Q: What does DFT-LDA give for tetragonal MoFeGa2Ge2 [P-4m2] (-1.6% [100] uniaxial strain)?
A: The N(E) within ~0.2 eV of EF is 0.776 states/eV per atom, the spin polarization near the Fermi level is -11.44 %, the largest local spin magnetic moment μ_spin is 1.469 μ_B, the energy difference ΔE with respect to the unstrained lattice is 0.855 meV atom⁻¹ and the σ_uniaxial (tensile > 0) is -1.248 GPa.

Q: What does r2SCAN meta-GGA give for In4NPSb2 [R3m]?
A: The N(E) within ~0.2 eV of EF is 0.164 states/eV per atom.

Q: What does PBE+D3(BJ) give for hexagonal WNbS2Se2 [P-6m2]?
A: The N(E) within ~0.2 eV of EF is 0.475 states/eV per atom.

Task: estimate the r2SCAN meta-GGA result for BaPd2Sb2 [P4/mmm] (+1% biaxial strain in the (001) plane).
Answer: N(E) within ~0.2 eV of EF 0.343 states/eV per atom, energy difference ΔE with respect to the unstrained lattice 1.625 meV atom⁻¹ and average in-plane stress (σxx + σyy)/2 (tensile > 0) 1.124 GPa

Task: estimate the r2SCAN meta-GGA result for Au3CuSn4 [P2/m] (-1% uniaxial strain along [001]).
Answer: N(E) within ~0.2 eV of EF 0.316 states/eV per atom, energy difference ΔE with respect to the unstrained lattice 0.391 meV atom⁻¹ and σ_uniaxial (tensile > 0) -0.615 GPa

Q: What does DFT (PBE) give for L12 Cu3Pt?
A: The N(E) within ~0.2 eV of EF is 0.428 states/eV per atom, the modulus of rigidity (Hill average) is 53.69 GPa, the Young's modulus (Voigt–Reuss–Hill average) is 145.3 GPa, the elastic modulus C11 is 203.7 GPa, the elastic modulus C12 is 145.2 GPa and the elastic modulus C44 is 80.59 GPa.

Task: estimate the DFT-LDA result for Ge2Ga2S5 [P-3m1].
Answer: N(E) within ~0.2 eV of EF 0.108 states/eV per atom, elastic modulus C11 79.87 GPa, elastic modulus C12 101.0 GPa, elastic modulus C13 27.44 GPa, elastic modulus C33 65.64 GPa and elastic modulus C44 3.05 GPa

Task: estimate the DFT (PBEsol) result for MnP-type NiSi [Pnma] (-1.2% biaxial strain in the (001) plane).
Answer: N(E) within ~0.2 eV of EF 0.275 states/eV per atom, energy difference ΔE with respect to the unstrained lattice 3.453 meV atom⁻¹ and average in-plane stress (σxx + σyy)/2 (tensile > 0) -3.733 GPa

Task: estimate the DFT (PBE) result for orthorhombic TiNbSi4 [F222] ((010) in-plane biaxial strain of -2.4%).
Answer: N(E) within ~0.2 eV of EF 0.262 states/eV per atom, energy difference ΔE with respect to the unstrained lattice 26.45 meV atom⁻¹ and average in-plane stress (σxx + σyy)/2 (tensile > 0) -12.62 GPa

Task: estimate the DFT (PBEsol) result for tetragonal AgCu2Ga [P4/mmm] ((001) in-plane biaxial strain of +3%).
Answer: N(E) within ~0.2 eV of EF 0.282 states/eV per atom, average band velocity magnitude at EF 10.53 10⁵ m/s and average in-plane stress (σxx + σyy)/2 (tensile > 0) 0.636 GPa

Task: estimate the DFT (PBE) result for monoclinic ordered Ta0.5Nb0.5N [C2/m] ((001) in-plane biaxial strain of +3%).
Answer: N(E) within ~0.2 eV of EF 0.197 states/eV per atom, energy difference ΔE with respect to the unstrained lattice 36.29 meV atom⁻¹ and average in-plane stress (σxx + σyy)/2 (tensile > 0) 17.05 GPa

Task: estimate the optB88-vdW result for fcc Mg.
Answer: N(E) within ~0.2 eV of EF 0.479 states/eV per atom, modulus of rigidity (Hill average) 17.12 GPa, Young's modulus (Voigt–Reuss–Hill average) 44.44 GPa, Hill-averaged Poisson ratio 0.298, longitudinal sound velocity vl (polycrystalline) 5.804 km s⁻¹ and polycrystalline transverse sound velocity 3.112 km s⁻¹
Experimentally, Mg (P63/mmc) has a shear modulus of 17 GPa (approximate engineering value), a Poisson's ratio of 0.29 (isotropic), a longitudinal speed of sound of 5.74 km/s and a transverse speed of sound of 3.163 km/s (293 K). Experimentally, Mg (hexagonal, P63/mmc) has a Young's modulus of 45 GPa.